Simulation summary

alpha-Sn (space group Fd-3m) by PBEsol (remark: doubtful) => density of states within about 0.2 eV of the Fermi energy 0.094 states/eV per atom
wurtzite AlP, +2% uniaxial strain along [1-100] by PBEsol => V/N 21.0 Å^3/atom
PtNi5Al2 (space group R-3m), at 2 GPa by WC => density of states within about 0.2 eV of the Fermi energy 0.769 states/eV per atom
Mn3GaN (space group Pm-3m), +1% biaxial strain in the (001) plane by PBE => total magnetic moment per atom 0.60 μ_B/atom
Ta3CaBa2O9 (space group P4/mmm) by MACE-MPA-0 (machine-learned potential) => ΔH_f -2.97 eV/atom
Ge5SSe4 (space group Immm) by PET-MAD-S 1.6 (machine-learned potential) => V/N 21.9 Å^3/atom
Ni4SiGe3 (space group Pm), +2% uniaxial strain along [010], other dimensions held by PBEsol (remark: doubtful) => elastic strain energy 3.095 meV atom⁻¹
IrO2, 2D sheet, +1% biaxial strain in its plane by r2SCAN => average nearest-neighbor distance ⟨d_NN⟩ 2.027 angstrom, thickness between the outermost atoms 1.770 angstrom, shortest center-to-vertex distance in the O coordination polyhedron 2.027 angstrom, maximum first-shell bond length around oxygen 2.027 angstrom
B1 NbC by PBEsol => ΔH_f -0.65 eV/atom [lab value: formation enthalpy = -33.3 kcal/mol]
MoO3 (space group Pnna) by revTPSS => calculated band gap E_g 1.64 eV [lab value: MoO3 (Pnma): band gap = 2.8 eV (powder, diffuse reflectance)]
ZrTaC (space group P3m1), on the lattice of TaNbC by PBE => average nearest-neighbor distance ⟨d_NN⟩ 2.196 angstrom, mean distance d_avg of the 3 nearest atoms from the Zr site 2.244 angstrom
HgIr4Mn2Ge (space group R-3m) by r2SCAN => total magnetic moment per atom 1.06 μ_B/atom
SrLi4Se2I2 (space group P4/mmm) by PBEsol => calculated band gap E_g 1.99 eV
SnMgNa2 (space group P6_3/mmc), +1% uniaxial strain along [0001] by PBEsol => V/N 27.4 Å^3/atom [lab value: unstrained SnMgNa2 (P63/mmc): volume = 27.85 Å³/atom (293 K, diffraction)]
TaLaO4 (space group Cmmm) by PBEsol => m_h* (harmonic average over directions) 1.300 m_e
CuAl2 (space group P-3m1) by revPBE => density of states within about 0.2 eV of the Fermi energy 0.249 states/eV per atom
SbGaP2 (space group P3m1) by PBE+D3 (remark: doubtful: it includes the strain energy of another functional's geometry) => ΔH_f 0.00 eV/atom
Cu2GaAlO4 (space group C2/m) by PBE0 => calculated E_g^dir 3.689 eV
GeSn2N4 (space group Pm), at 4 GPa by PBE => CBM effective mass 0.17 m_e
LiLa2RuO6 (space group P21/c), -0.75% biaxial strain in the (010) plane by PET-OMat-S (machine-learned potential) => V/N 12.5 Å^3/atom [lab value: unstrained LiLa2RuO6 (P21/c): volume = 12.20 Å³/atom (diffraction)]
Fe3CrCo2O8 (space group R-3m), +1.5% biaxial strain in the (0001) plane, other dimensions held by PBE => calculated band gap E_g 0.00 eV
W2Se3S, sheet, +1.2% biaxial strain in its plane by PBEsol => calculated E_g^dir 1.452 eV
ZrSnO3 (space group Pm-3m) by MACE-MPA-0 (machine-learned potential) => bulk elastic modulus 159 GPa
In6N5P (space group Cm) by GFN1-xTB (tight binding) => V/N 18.9 Å^3/atom
33R-SiC (space group R3m), -1% uniaxial strain along [1-100] by PET-OMat-S (machine-learned potential) => elastic strain energy 1.481 meV atom⁻¹, axial stress under uniaxial loading (tensile positive) -4.577 GPa
Al4Sr (space group I4/mmm), +3% biaxial strain in the (110) plane, other dimensions held by PET-MAD-S 1.6 (machine-learned potential) => elastic strain energy 15.63 meV atom⁻¹, average in-plane stress (σ_xx + σ_yy)/2 (tensile > 0) 3.541 GPa
SnGeSi2O8 (space group C2), -1.6% uniaxial strain along [100] by SevenNet-0 (machine-learned potential) => V/N 16.1 Å^3/atom
MoWS3Se (space group P3m1), +0.8% biaxial strain in the (0001) plane by rev-vdW-DF2 => calculated band gap E_g 0.50 eV
ZnScSi (space group P-6m2) by PBEsol => density of states within about 0.4 eV of the Fermi energy 0.405 states/eV per atom
InSc2YN4 (space group P4mm), -2.25% biaxial strain in the (001) plane, other dimensions held by PBEsol => elastic strain energy 19.37 meV atom⁻¹, average in-plane stress (σ_xx + σ_yy)/2 (tensile > 0) -11.54 GPa
In6PAs3Sb2 (space group Cm) by PBEsol => cell parameter a 5.868 angstrom, lattice constant b 5.740 angstrom, cell length c 17.36 angstrom, mass density 6.751 g/cm3, average nearest-neighbor distance ⟨d_NN⟩ 2.732 angstrom, angle between the a and c axes of the conventional cell 91.10 degrees
Fe2LaAsN (space group Cmcm) by LDA => density of states within about 0.2 eV of the Fermi energy 0.584 states/eV per atom